wurtzite indium(III) nitride | DFT (PBE) (remark: doubtful) | modulus of rigidity (Hill average) 47.64 GPa | VRH-averaged elastic modulus E 125.0 GPa | C11 181.1 GPa | C12 85.28 GPa | C13 70.67 GPa | C33 183.1 GPa; vs experimental value: C12 = 104 GPa (wurtzite, 300 K); InN (P63mc): C11 = 225 GPa (film, grazing-incidence inelastic x-ray scattering), C13 = 108 GPa (film, grazing-incidence inelastic x-ray scattering), C33 = 265 GPa (film, grazing-incidence inelastic x-ray scattering)
MnFeCo (P3m1), +1.6% uniaxial strain along [11-20] | DFT (PBEsol) (remark: doubtful) | density of states within about 0.2 eV of the Fermi energy 1.373 states/eV per atom | mean Fermi velocity ⟨vF⟩ 2.896 10⁵ m/s | near-EF spin polarization -4.43 % | maximum local spin moment 0.787 μ_B | strain energy 3.455 meV atom⁻¹ | tension-positive uniaxial stress 6.622 GPa
Cd3ZnS4 (P-43m, #215), (001) in-plane biaxial strain of -0.5% | PET-OMat-S (machine-learned potential) (remark: without LO-TO splitting) | ω_max(Γ) 284 cm⁻¹
LuTl3 (Pm-3m) | WC | mean atomic volume 25.0 Å³ per atom; vs experimental value: volume = 24.94 Å³/atom (diffraction)
B3ScAl2N6 (P31m, #157) | RPBE | me* 0.82 m0
Mo3Ru5 (Pmm2, #25), (001) in-plane biaxial strain of -3% | PET-OMat-S (machine-learned potential) | strain energy 37.79 meV atom⁻¹ | mean in-plane stress (negative in compression) -14.67 GPa
Pd3Ru2PtSi3 (Amm2, #38) | PET-OMat-S (machine-learned potential) | E_f -0.53 eV atom⁻¹
Ag12Sn3Sb (Pmm2, #25), +0.8% [001] uniaxial strain | r2SCAN meta-GGA | unit-cell parameter a 4.799 Å | lattice parameter b 6.034 Å | cell parameter along the c axis 10.51 Å | calculated density 9.669 g/cm3 | average nearest-neighbor distance ⟨dNN⟩ 2.953 Å | shortest Sn–X distance (X in the first shell) 2.956 Å